According to PBEsol, cubic V6PdGa [Pm-3] has a density of states N(E) averaged over approximately E_F ± 0.2 eV of 1.696 states/eV per atom, a DOS spin polarization near E_F of 5.37 % and a largest atomic spin magnetic moment of 0.075 Bohr magnetons.

According to PBEsol, monoclinic Co2CuAl4 [C2/m] has a bulk modulus B of 118 GPa.

At the SevenNet-0 (machine-learned potential) level, rhombohedral LuSiO [R-3m] shows a bulk modulus B of 133 GPa.

At the B3LYP level, CdHfO3 [R-3] shows a theoretical bandgap energy of 5.0 eV.

According to HSE06, Hf6NiBi2 [P-62m] has a density of states N(E) averaged over approximately E_F ± 0.2 eV of 0.443 states/eV per atom.

According to PET-OMat-S (machine-learned potential), Nb3SnC [Cmcm] has a formation enthalpy of -0.4 eV/atom.

At the r2SCAN+D3(BJ) level, AgAuAl2O4 [C2] shows a m_e* of 0.68 m0.

At the PBEsol level, orthorhombic BaCd2Al [Cmcm] shows a theoretical density of 6.130 g/cm^3, a ⟨d_NN⟩ of 3.002 Å, a lattice parameter along the a axis of 4.949 Å, a unit-cell edge length b of 11.53 Å, a unit-cell edge length c of 7.388 Å and an average distance from the Cd site to its 4 nearest neighbors of 2.943 Å.

According to MACE-MPA-0 (machine-learned potential), tetragonal YRh2GaSi [P4/nmm] has a formation enthalpy of -1.0 eV/atom.

At the r²SCAN level, monoclinic TaAs2 [C2/m] shows a lattice parameter along the a axis of 9.370 Å, a unit-cell edge length b of 3.420 Å, a unit-cell edge length c of 7.802 Å, a theoretical density of 10.13 g/cm^3, a ⟨d_NN⟩ of 2.602 Å and a conventional-cell β of 119.8 degrees. In experiments on TaAs2 (C2/m), a = 9.343, b = 3.386, c = 7.762 Å (monoclinic C2/m, X-ray powder diffraction, on the paper's own axes) and the density is 10.34 g/cm³ (NbAs2 type, X-ray density, X-ray diffraction).

At the PET-MAD-S 1.6 (machine-learned potential) level, tetragonal Y4ZrN5 [I4/m] (remark: without LO-TO splitting) shows a top zone-centre optical mode of 486 cm⁻¹.

At the PBEsol level, tetragonal Hf2N [I41/amd] (+2.4% axial strain in the [110] direction) shows a volume of 15 Å³ per atom.

At the PBEsol level, RbFeF6 [R-3m] (spins 120° spiral) shows a magnetic moment per atom of 0.0 Bohr magnetons per atom.

At the r²SCAN level, K2Mg2SbBi [P4mm] shows a θ_D from the mean sound velocity of 205.5 K.

At the PBEsol level, trigonal Ga5AlSb3As3 [P3m1] shows a formation enthalpy of -0.2 eV/atom.

According to r2SCAN+rVV10, tetragonal Ni3P2 [P-4m2] (+3% axial strain in the [100] direction) has a volume of 12 Å³ per atom.